Computed values

According to GGA-PBEsol, MgTaAu2 [P4/mmm] has a directionally averaged resistivity–mean free path product of 7.888 10⁻¹⁶ Ω m², a basal-plane ρλ of 6.624 10⁻¹⁶ Ω m², an out-of-plane (c-axis) ρλ product of 12.75 10⁻¹⁶ Ω m², a ν (Hill average) of 0.331, a longitudinal wave speed cL in a polycrystal of 3.767 km s⁻¹ and a polycrystalline shear wave velocity of 1.892 km s⁻¹. According to HSE06 hybrid DFT, BeZnGe2Bi4 [I-4] has a formation energy of 0.17 eV atom⁻¹. At the rVV10 level, Bi3SbSeTe5 [Cm] shows a formation energy of -0.22 eV atom⁻¹. At the r2SCAN meta-GGA level, HfPb [Cmcm] shows a lowest zone-center optical phonon frequency (negative if imaginary) of 11.63 cm^-1. At the SOGGA level, ZrCu2Ni2Ga [Imm2] shows a mean atomic volume of 12.9 A^3/atom. At the GGA-PBEsol level, CaScSe2 [R-3m] (remark: without LO-TO splitting) shows a top zone-centre optical mode of 246 cm^-1. According to r2SCAN meta-GGA, L12 VRh3 (-1.5% uniaxial strain along [111]) has a unit cell dimension a of 3.763 angstrom, a ρ of 11.21 g/cc, a mean NN distance of 2.645 angstrom, a min. Rh–1NN distance of 2.645 angstrom, a maximum first-shell bond length around rhodium of 2.677 angstrom and an average Poisson strain of 0.315 %. Experimentally, unstrained VRh3 (L1_2, Pm-3m) has a = 3.795 Å. At the rVV10 level, PdTeSe4 [C2/m] shows a DOS near EF (about ±0.2 eV) of 0.299 states/eV per atom. At the MACE-MPA-0 (machine-learned potential) level, CsRbK2CuAs2 [R3m] shows a VRH shear modulus G of 6.19 GPa, an E_Hill of 16.37 GPa, an elastic constant C11 of 32.69 GPa, an elastic constant C12 of 12.59 GPa, an elastic constant C13 of 7.76 GPa and an elastic constant C33 of 21.40 GPa. According to r2SCANh, MgTe [P3m1] has a theoretical min. direct gap of 3.582 eV. Measurements on MgTe (F-43m) find a band gap of 3.5 eV (quoted in the Experimental column of Table 1). At the SevenNet-l3i5 (machine-learned potential) level, ErTlSe2 [R-3m] shows a mean atomic volume of 29.2 A^3/atom. At the HSE06 hybrid DFT level, Ga2O3 [Pbcn] (+0.5% biaxial strain in the (010) plane) shows a maximum first-shell bond length around gallium of 2.143 angstrom and a perpendicular strain ε⊥ along the (010) normal of -0.362 %. At the MS-PBEl level, Pd3Si2 [P-3m1] shows a mean atomic volume of 14.9 A^3/atom. At the DFT-LDA level, GaAl2P3 [Immm] shows a DOS near EF (about ±0.2 eV) of 0.430 states/eV per atom. According to r2SCAN meta-GGA, ZrAgInSn [Pmmm] has an electron-phonon coupling strength λ of 0.350 and an electron MFP at room temperature of 10.60 nm. At the r2SCAN meta-GGA level, Sr2LaNbO6 [R-3] (on the lattice of Ba2LaNbO6) shows a lowest zone-center optical phonon frequency (negative if imaginary) of 62.29 cm^-1, a one-third of the trace of the high-frequency dielectric tensor of 4.240, a zero-frequency electronic refractive index (directional average) of 2.059 and a refractive index difference ne − no of 0.004.